First-principles data

Task: estimate the DD-RSH-CAM result for LaZnPO (No. 166).
Answer: calculated band-gap energy 2.22 eV
When LaZnPO (phase not stated) is measured, the optical gap is 1.7 eV (direct allowed; weak absorption tail below 3 eV, assigned with bulk data and calculations, optical absorption).

Q: What does GGA-PBEsol give for In4NPAs2 (R3m)?
A: The calculated band-gap energy is 0.00 eV.

Q: What does LDA give for Au5AgGa (No. 123)?
A: The calculated band-gap energy is 0.00 eV.

Q: What does HISS+SOC give for PoO2 (No. 225) (under biaxial strain of +3% in the (001) plane)?
A: The calculated band-gap energy is 2.15 eV.

Task: estimate the HSE result for LaYRhPd (Amm2).
Answer: calculated band-gap energy 0.00 eV

Q: What does HSE give for Sc2TiS4 (No. 65) (in the unit cell of Sc2HfS4)?
A: The calculated band-gap energy is 0.00 eV.

Q: What does MS-B86bl give for AlBN2 (No. 31)?
A: The calculated band-gap energy is 4.53 eV.

Task: estimate the HSEsol result for In2GaAsSb2 (No. 156) (under biaxial strain of -0.75% in the (0001) plane).
Answer: calculated band-gap energy 0.00 eV

Task: estimate the HSE result for Ti2V3C4 (No. 12) (at 12 GPa).
Answer: calculated band-gap energy 0.00 eV

Q: What does LDA give for Zr2MoTiSi4 (Pm)?
A: The calculated band-gap energy is 0.00 eV.

Task: estimate the LDA result for NiInSn (No. 46).
Answer: calculated band-gap energy 0.00 eV

Task: estimate the r2SCAN+D3(BJ)+SOC result for ZrSnS2Te2 (No. 156).
Answer: calculated band-gap energy 0.00 eV

Task: estimate the HSE result for MgZnSn2As4 (No. 82) (under biaxial strain of +1% in the (100) plane).
Answer: calculated band-gap energy 0.87 eV

Q: What does WC give for Ba2AlNbO6 (No. 225) (-1.2% uniaxial deformation along [111])?
A: The calculated band-gap energy is 2.95 eV.

Task: estimate the HSE result for Pb7ZnTe8 (No. 47).
Answer: calculated band-gap energy 0.64 eV

Task: estimate the HSE result for MgSnN2 (No. 122).
Answer: calculated band-gap energy 2.19 eV
In the lab, MgSnN2 (alloy, Fm-3m) shows a band gap of 2.3 eV.

Task: estimate the r2SCANh result for SnSH2 (Cm) (on the lattice of GeSH2).
Answer: calculated band-gap energy 2.68 eV

Task: estimate the revTPSS result for Ni3Ag2Bi (No. 187) (in the unit cell of Ni3In2Bi).
Answer: calculated band-gap energy 0.00 eV

Task: estimate the DSH result for RbKAuAs (No. 11) ((010) in-plane biaxial strain of -2.25%, no out-of-plane cell relaxation).
Answer: calculated band-gap energy 2.02 eV

Task: estimate the HISS result for Zr2N2Se (P63/mmc).
Answer: calculated band-gap energy 1.55 eV

Task: estimate the evGW0@PBEsol result for BaSI (No. 71).
Answer: calculated band-gap energy 4.21 eV

Q: What does GGA-PBEsol give for Fe3Si (No. 225) (-3.6% strain along [110], no Poisson relaxation)?
A: The calculated band-gap energy is 0.00 eV.
In experiments on unstrained Fe3Si (Fm-3m), the band gap is 0 eV (metallic, no gap).

Task: estimate the HSE result for Cs2MgPbSe4 (No. 121) (in the unit cell of Cs2MgPbTe4).
Answer: calculated band-gap energy 1.88 eV

Q: What does revPBE0 give for RuAsP (Pmn21) (+3% biaxial strain in the (001) plane, other dimensions held)?
A: The calculated band-gap energy is 1.58 eV.
Experiment gives unstrained RuAsP (phase not stated) an optical gap of 0.8 eV (298 K, approximate, sintered powder, diffuse reflectance).